Calculated properties

r2SCAN+U and HSE06 gives SrNi2(PO4)2 (space group P-1) an electronic permittivity of 3.02, an ionic permittivity of 5.14, a refractive index of 1.74, a birefringence of 0.056, a reflectance below the gap of 0.073 and an electronic polarisability of 14.4 Å³ per formula unit.
HSE06 predicts that Ge2O3(SO4) (space group Pmn2_1) has an electronic permittivity of 2.50, a refractive index of 1.58, a birefringence of 0.066, a reflectance below the gap of 0.051 and an electronic polarisability of 11.2 Å³ per formula unit.
HSE06 gives protoenstatite (MgSiO3) an electronic permittivity of 2.63, a refractive index of 1.62, a birefringence of 0.004, a reflectance below the gap of 0.056 and an electronic polarisability of 4.52 Å³ per formula unit. Experimentally, it has a size of the birefringence of 0.01 (protoenstatite, at 589 nm). Experimentally, MgSiO3 (Pbca) has an electronic permittivity of 2.69 (along b, 60 K, polarised infrared reflectance). Experimentally, MgSiO3 (clinoenstatite, P21/c) has a refractive index of 1.66 (at 589 nm).
HSE06 gives RbVP2S7 (space group C2) an electronic permittivity of 4.81, a refractive index of 2.19, a birefringence of 0.439, a reflectance below the gap of 0.140 and an electronic polarisability of 35.0 Å³ per formula unit.
r2SCAN gives YAuO2 (space group R-3m) an electronic permittivity of 5.12, an ionic permittivity of 6.03, a refractive index of 2.26, a birefringence of 0.108, a reflectance below the gap of 0.150 and an electronic polarisability of 9.12 Å³ per formula unit.
r2SCAN+U+rVV10 and HSE06 gives Co(PF6)2 (space group P-1) an electronic permittivity of 2.03, an ionic permittivity of 2.19, a refractive index of 1.42, a birefringence of 0.012, a reflectance below the gap of 0.030 and an electronic polarisability of 9.98 Å³ per formula unit.
r2SCAN predicts that Bi2TiO5 (space group C2/c) has an electronic permittivity of 5.01, an ionic permittivity of 30.0, a refractive index of 2.24, a birefringence of 0.025, a reflectance below the gap of 0.146 and an electronic polarisability of 17.7 Å³ per formula unit.
r2SCAN predicts that LiSbF6 (space group R-3) has an electronic permittivity of 2.03, an ionic permittivity of 2.84, a refractive index of 1.42, a birefringence of 0.001, a reflectance below the gap of 0.031 and an electronic polarisability of 6.20 Å³ per formula unit.
HSE06 predicts that SeF (space group P1) has an electronic permittivity of 4.21, a refractive index of 2.05, a birefringence of 0.657, a reflectance below the gap of 0.119 and an electronic polarisability of 5.00 Å³ per formula unit.
r2SCAN predicts that Sr2Ca3P4 (space group P2_1/c) has an electronic permittivity of 7.77, an ionic permittivity of 10.5, a refractive index of 2.79, a birefringence of 0.059, a reflectance below the gap of 0.223 and an electronic polarisability of 37.1 Å³ per formula unit.
r2SCAN and r2SCAN+rVV10 predicts that K2SrCdSb2 (space group Pmc2_1) has an electronic permittivity of 8.62, an ionic permittivity of 5.86, a refractive index of 2.94, a birefringence of 0.364, a reflectance below the gap of 0.242 and an electronic polarisability of 34.0 Å³ per formula unit.
r2SCAN gives BiInO3 (space group Pna21) an electronic permittivity of 5.44, an ionic permittivity of 39.2, a refractive index of 2.33, a birefringence of 0.092, a reflectance below the gap of 0.160 and an electronic polarisability of 10.1 Å³ per formula unit.